Simulation summary

When Si7P [R-3m, rhombohedral] (two widely spaced dopants) is calculated with MACE-MPA-0 (machine-learned potential), the E(pair) − E(isolated defects) is -0.043 eV.
When the (110) face of zinc-blende GaN [F-43m, cubic] (9.5 Å thick) is calculated with r2SCAN (remark: doubtful: it includes the strain energy of another functional's geometry), the surface energy is 2.2 J/m^2.
When the (10-10) face of AgLiCl2 [R-3m, rhombohedral] (5.4 Å thick) is calculated with PBEsol, the ionization energy is 6.0 eV.
When a neutral C interstitial in Zr4CN3 [Pm-3m] (32-atom cell, from the pure elements) is calculated with r2SCAN (remark: doubtful: it includes the strain energy of another functional's geometry), the formation energy is 4.7 eV.
When a nanosheet of TaS2 [R-3m, rhombohedral] (5 monolayers) is calculated with PBE+D3(BJ), the electron work function is 5.1 eV. As measured, TaS2 (P63/mmc) has a work function of 5.6 eV.
We ran LDA on the (001) face of LiGaO2 [P41212, tetragonal] (6.4 Å thick) and found that its EA is 4.1 eV.
When a nanosheet of SbBr3 [C2/m, monoclinic] (thickness 1 layer) is calculated with PBE+D3(BJ), the cleaving energy is 0.2 J/m^2.
When the (100) surface of θ-Al2O3 [C2/m] (11.5 Å film) is calculated with PBE+D3, the ionization energy is 6.9 eV.
We ran PBE on a neutral niobium vacancy in NaLiTaNbO6 [R3, rhombohedral] (40-atom cell, chemical potentials of the pure elements) and found that its formation energy is 17.0 eV.
We ran PBEsol on the (100) face of Pb2SnSe3 [Immm, orthorhombic] (8.5 Å thick) and found that its calculated electronic band gap is 0.8 eV. Measurements on Pb2SnSe3 (alloy, Fm-3m) find a band gap of 0.1 eV (film, doped, 2 K, infrared Landau-level magneto-spectroscopy).
When the (100) face of perovskite CaRuO3 (5.5 Å thick) is calculated with r2SCAN, the electronic DOS in a window of about ±0.2 eV centered on the Fermi energy is 0.621 states/eV per atom.
When the (110) face of Heusler TiCo2Sn [Fm-3m, cubic] (8.5 Å thick) is calculated with PBEsol, the electron work function is 4.3 eV.
When the (001) face of FeSi-type CoGe (9.2 Å thick) is calculated with PET-OMat-S (machine-learned potential), the surface energy is 1.3 J/m^2.
When Ta2MoN3 [R32, rhombohedral] is calculated with RPBE, the calculated electronic band gap is 0.0 eV.
When a nanosheet of Sn3GeS5Se3 is calculated with revPBE (remark: doubtful: it includes the strain energy of another functional's geometry), the alloy formation energy referenced to the corresponding Sn4S5Se3 and Ge4S5Se3 sheets is 9.803 meV atom⁻¹.
When NaAgLi2Se2 [P-4m2] is calculated with PBE, the volume is 22 A^3/atom.
When a silicon-on-nitrogen substitution (site 1 of 6) in ordered Ga0.5Al0.5N [P3m1, trigonal] (Si doping level: 5.56%) is calculated with PBE (remark: doubtful), the net magnetic moment of the simulation cell (spin only) is 0.002 Bohr magnetons and the maximum local spin moment is 0.001 Bohr magnetons.
When a neutral Bi-on-Sb antisite in BiSbTe3 [C2/m] (30-atom cell, from the pure elements) is calculated with PBE+D3(BJ), the formation energy is -0.3 eV.
We ran r2SCAN on bcc Ta and found that its electronic DOS in a window of about ±0.4 eV centered on the Fermi energy is 1.245 states/eV per atom, its shear modulus (VRH average) is 67.29 GPa, its Hill Young's modulus E_H is 181.8 GPa, its single-crystal elastic constant C11 is 277.3 GPa, its single-crystal elastic constant C12 is 165.6 GPa and its single-crystal elastic constant C44 is 76.20 GPa. As measured, Ta (Im-3m) has a shear modulus of 69 GPa (annealed), a Young's modulus of 185 GPa (bcc), a C11 of 267 GPa (single crystal, 300 K), a C12 of 156 GPa (bcc) and a C44 of 82 GPa (single crystal, 300 K).
When the (010) surface of TiIrSi2 [Pmc21] (4.6 Å film) is calculated with vdW-DF-cx, the electronic DOS in a window of about ±0.2 eV centered on the Fermi energy is 0.711 states/eV per atom.
When a neutral aluminum vacancy (site 2 of 2) in GaAl2B2As5 [Imm2, orthorhombic] (supercell of 50 atoms) is calculated with PBEsol, the mean outward relaxation of the nearest neighbours around the defect is -0.315 angstrom and the largest displacement of a host atom is 0.420 angstrom.
When the (101) surface of RbAu4In2 [I4/mcm] (6.0 Å film) is calculated with PBEsol, the ⟨d_NN⟩ is 2.817 angstrom, the film thickness measured between the outermost atomic centers is 5.085 angstrom and the minimum distance between any two atoms is 2.697 angstrom.
We ran SevenNet-l3i5 (machine-learned potential) on neutral interstitial nitrogen in Ni2Al5 [P63/mmc, hexagonal] (supercell of 28 atoms, under nickel-rich conditions) and found that its formation energy is -0.7 eV.
We ran HSEsol on In4Ga4As4BiSb3 [R3m, rhombohedral] (remark: doubtful: it includes the strain energy of another functional's geometry) and found that its energy of mixing ΔE_mix (reference states: InGaAsBi and InGaAsSb, both in space group R3m) is 3.636 meV atom⁻¹.